In the lab, unstrained AlN (P63mc) shows a volume of 10.43 Å³/atom (diffraction). AlN (Fm-3m) (+0.5% biaxial strain in the (001) plane) was studied in MEAM (force field), where its mean atomic volume equals 8.6 Å3/atom.
CsBr2 (C2/m) was studied in HSE, where its unit-cell parameter a equals 9.406 angstrom, its cell length b equals 6.860 angstrom, its c-axis length equals 8.980 angstrom, its mass density equals 3.356 g/cm3, its mean NN distance equals 2.998 angstrom and its average distance between Cs and its 8 nearest neighbours equals 3.779 angstrom.
Within PET-MAD-S 1.6 (machine-learned potential), BaCdIn3 (I-4m2) (-2% uniaxial strain along [100]) is found to have a mean atomic volume of 29.0 Å3/atom.
Within MACE-MPA-0 (machine-learned potential), RbKO6 (C2/m) (remark: doubtful: it relaxed to a cell whose proportions differ from the given one's by over 8%) is found to have a lowest Γ-point phonon frequency excluding acoustic modes (imaginary reported as negative) of -46.27 1/cm.
Within LDA, Ca2Ge (Fm-3m, cubic) (+0.75% equibiaxial strain in (001)) is found to have a theoretical VBM–CBM gap of 0.53 eV.
BN (F-43m, cubic) (strained +2.25% in shear between [110] and [001]) was studied in r²SCAN, where its lowest Γ-point phonon frequency excluding acoustic modes (imaginary reported as negative) equals 1010 1/cm.
Within HLE17, BiGa2AgSe2 (I-4m2, tetragonal) is found to have a density of states within about 0.2 eV of the Fermi energy of 0.075 states/eV per atom.
Within PET-OMAD-S (machine-learned potential), Ge8SSe6Te (Cmmm) is found to have a lowest Γ-point phonon frequency excluding acoustic modes (imaginary reported as negative) of -86.76 1/cm.
Ga4N3P (P-43m, cubic) was studied in GGA-PBEsol (remark: without LO-TO splitting), where its highest optical phonon frequency at Γ equals 553 1/cm.
Ba2CaBr6 (R-3m, rhombohedral) was studied in LDA, where its mean atomic volume equals 34.9 Å3/atom.
GaAs (P42/mnm, tetragonal) (+3.6% equibiaxial strain in (001)) was studied in r2SCAN+D4, where its strain energy equals 25.21 meV per atom and its average in-plane stress (tensile positive) equals 4.514 GPa.
Within LDA, Zr2VN3 (Immm) (remark: doubtful: it includes the strain energy of another functional's geometry) is found to have an enthalpy of formation of -2.05 eV/atom.
Within LDA, CuAu-ordered InCuS2 (-0.5% equibiaxial strain in (001)) is found to have a lowest Γ-point phonon frequency excluding acoustic modes (imaginary reported as negative) of 67.44 1/cm.
TlY2CsS4 (P-6m2, hexagonal) was studied in MACE-MPA-0 (machine-learned potential), where its GH equals 23.57 GPa, its VRH Young's modulus equals 59.45 GPa, its single-crystal elastic constant C11 equals 76.04 GPa, its single-crystal elastic constant C12 equals 24.97 GPa, its single-crystal elastic constant C13 equals 23.87 GPa and its single-crystal elastic constant C33 equals 75.67 GPa.
TiK2Cl2I4 (C2/m, monoclinic) was studied in GGA-PBEsol, where its mh* (harmonic average over directions) equals 0.847 m_0.
In the lab, VF3 (R-3c) shows a volume of 12.95 Å³/atom (diffraction). VF3 (Pm-3m, cubic) was studied in GGA-PBEsol, where its mean atomic volume equals 14.1 Å3/atom.